Simulation summary

| crystal | symmetry | case | method | remark | result | observed |
|---|---|---|---|---|---|---|
| InCu2Ba | R-3m, #166 | same cell size and shape as BaPt2In | HSE06 | - | density of states within about 0.2 eV of the Fermi level 0.581 states/eV per atom; mean Fermi velocity 5.252 10⁵ m/s | - |
| CoTa8Si3 | P422, #89 | - | r²SCAN | - | density 13.86 g/cm³; mean distance to the nearest neighbour 2.559 Å; lattice constant a 6.184 Å; lattice constant c 4.985 Å; mean distance from Si to its 10 nearest neighbours 2.619 Å; mean distance from Co to its 10 nearest neighbours 2.572 Å | - |
| NbHf2TiC4 | Pmm2, #25 | same cell size and shape as TiTa2NbC4 | r²SCAN | - | resistivity at 300 K 14 μΩ cm | - |
| Rb3CsTe2 | P-4m2, #115 | - | HSE06 | - | calculated smallest direct gap 2.616 eV; hole mass (harmonic mean over directions) 2.095 m_e | - |
| PtSrSb | P6_3/mmc, #194 | - | BEEF-vdW | - | density of states within about 0.2 eV of the Fermi level 0.799 states/eV per atom | - |
| LaBaS2F | P4/nmm, #129 | - | HSE06 | - | calculated smallest direct gap 1.327 eV | - |
| Al2GaP3 | P3m1, #156 | - | r²SCAN | - | lattice constant a 3.865 Å; lattice constant c 9.463 Å; density 2.938 g/cm³; mean distance to the nearest neighbour 2.365 Å; shortest distance from Al to its first shell of neighbours 2.365 Å; longest distance from Al to its first shell of neighbours 2.371 Å | - |
| Ta4GeSn3 | P-43m | - | PBEsol | - | calculated band gap 0.0 eV | - |
| SrCaPI | R3m | - | LAK | - | volume 33 Å³ per atom | - |
| Al2GaZn2 | P-3m1, #164 | - | HSE06 | - | density of states within about 0.2 eV of the Fermi level 0.367 states/eV per atom | - |
| Al6N5As | P31m, #157 | - | PBEsol | - | lowest optical phonon at the zone centre (negative if imaginary) 168.5 cm⁻¹; mean electronic relative permittivity 5.879; long-wavelength refractive index (mean over directions) 2.425; birefringence (extraordinary less ordinary index) 0.091 | - |
| zincblende AlP | - | - | WC | - | calculated band gap 1.4 eV | band gap = 2.5 eV (0 K) |
| L21 SnPd2Y | - | at p = 7.5 GPa | r²SCAN | - | resistivity at 300 K 65 μΩ cm | SnPd2Y (Fm-3m) at ambient pressure: resistivity = 70.45 μΩ cm (polycrystal, 300 K, ac van der Pauw four-probe) |
| TlRb3Cl4 | I4/mmm, #139 | - | PBEsol | - | mean electron effective mass 0.62 electron masses | - |
| Ni2RhMgC | P4/mmm, #123 | - | LDA | - | density of states within about 0.2 eV of the Fermi level 0.683 states/eV per atom | - |
| Al2GaScN4 | Cmmm, #65 | -1.5% uniaxial deformation along [100] | PET-OMAD-S (machine-learned potential) | - | lowest optical phonon at the zone centre (negative if imaginary) 198.4 cm⁻¹ | - |
| zeta′-SnAu5 | - | at p = 15 GPa | LDA (VWN) | - | density of states within about 0.2 eV of the Fermi level 0.256 states/eV per atom | - |
| Pb3As4 | P-43m, #215 | - | rev-vdW-DF2 | - | volume 31 Å³ per atom | - |
| AlGa2InAs4 | P-42m, #111 | - | r²SCAN | doubtful | mean electronic relative permittivity 10.89; long-wavelength refractive index (mean over directions) 3.300 | - |
| GaAg3 | Pm-3m, #221 | under biaxial strain of +1.6% in the (111) plane, other dimensions fixed | HSE06 | - | lowest optical phonon at the zone centre (negative if imaginary) 75.74 cm⁻¹ | - |
| SrGeF6 | Fm-3m, #225 | biaxially strained by -2.4% in the (111) plane | HSE06 | - | calculated smallest direct gap 8.717 eV; energy relative to the unstrained cell 2.654 meV/atom; mean in-plane stress, positive in tension -0.946 GPa | - |
| Cu3Ni2Pt | P-6m2, #187 | - | r²SCAN | - | density of states within about 0.2 eV of the Fermi level 0.705 states/eV per atom | - |
| SnCaNa2STe3 | Cm, #8 | biaxially strained by +2% in the (100) plane | B3LYP | - | calculated smallest direct gap 2.200 eV | - |
| NiIr2W | P4/mmm, #123 | - | HSE06 | - | bulk modulus 344 GPa | - |
| In2S | Cmcm, #63 | - | r2SCAN+SOC | - | formation energy -0.4 eV per atom | - |
| CsInW2O8 | P-3m1 | -3% biaxial strain in the (10-10) plane | PBEsol | without LO-TO splitting | highest zone-center phonon frequency 1008 cm⁻¹ | - |
| TaS2 | R-3m, #166 | - | optPBE-vdW | - | volume 21 Å³ per atom | TaS2 (Fmm2): volume = 35.06 Å³/atom (diffraction) |
| AlGa2Y2As5 | R3m, #160 | - | r²SCAN | - | calculated band gap 0.9 eV | - |
| CaCuAs | P4/nmm | - | SevenNet-l3i5 (machine-learned potential) | - | volume 20 Å³ per atom | - |
| WMo2 | P-1 | +3% biaxial strain in the (010) plane, other dimensions held | EAM (force field) | - | lowest optical phonon at the zone centre (negative if imaginary) 109.8 cm⁻¹ | - |
| Ga3BP4 | P-4m2, #115 | biaxially strained by +1.5% in the (001) plane | GW (G0W0 from HSE06) | - | calculated band gap 1.6 eV | - |
| GaCuC4P4 | P-43m, #215 | - | GAM | - | mean electronic relative permittivity 3.520; long-wavelength refractive index (mean over directions) 1.876; birefringence (extraordinary less ordinary index) 0.000 | - |